First-principles data

formula & symmetry & system & experiment & method & result \\
\hline
scheelite strontium tungsten oxide & - & structure relaxed at the r²SCAN level & - & evGW0 & theoretical minimum vertical gap between the valence and conduction bands 7.44 eV \\
LiZnP & F-43m & - & - & optB86b-vdW & ΔE$_f$ -0.57 eV per atom \\
cubic trisilicon tetranitride & - & structure relaxed at the r²SCAN level & band gap = 4.8 eV (c (cubic)) & r2SCAN0 & theoretical minimum vertical gap between the valence and conduction bands 5.92 eV \\
monazite lanthanum(III) phosphate & - & - & volume = 12.66 Å³/atom (diffraction) & DFT (r2SCAN) & V/N 12.8 Å³/atom \\
MnP-type PdGe & Pnma & - & a = 5.782, b = 3.481, c = 6.259 Å (diffraction, on the paper's own axes) & r2SCAN-L & lattice constant a 5.829 Å; b-axis lattice constant 3.571 Å; c lattice constant 6.323 Å \\
Gd1 S3 Sc1 & Pnma & - & - & DFT (r2SCAN) & ΔE$_f$ -2.29 eV per atom \\
fergusonite LaNbO4 & C2/c & - & static permittivity = 20 (ceramic, microwave frequency) & r2SCANh & static ε$_r$ 23.4 \\
TmPO$_4$ (thulium(III) phosphate) & I4$_1$/amd & - & a = 6.83, c = 5.98 Å (xenotime, single crystal, single-crystal X-ray diffraction) & revTPSS & lattice constant a 6.840 Å; c lattice constant 5.957 Å \\
rutile MnF2 & P42/mnm & - & C33 = 165.3 GPa (295 K, average of earlier room-temperature measurements), C44 = 30 GPa (rutile, single crystal, ultrasonic light diffraction), C66 = 72.08 GPa (rutile, single crystal, 300 K, ultrasonic velocity) & vdW-DF-cx & C$_{33}$ 154 GPa; C$_{44}$ 25.8 GPa; C$_{66}$ 65.4 GPa \\
cubic cuprous nitride & - & - & formation enthalpy = 17.78 kcal/mol, or 0.1928 eV/atom (298 K) & BLYP & ΔE$_f$ 0.22 eV per atom \\
fluorite-type strontium difluoride & - & - & bulk modulus = 74 GPa & LAK & bulk modulus K 79 GPa \\
BaSi2O5 & Pnma & - & formation enthalpy = -585.5 kcal/mol (298 K) & revPBE+D3 & ΔE$_f$ -2.89 eV per atom \\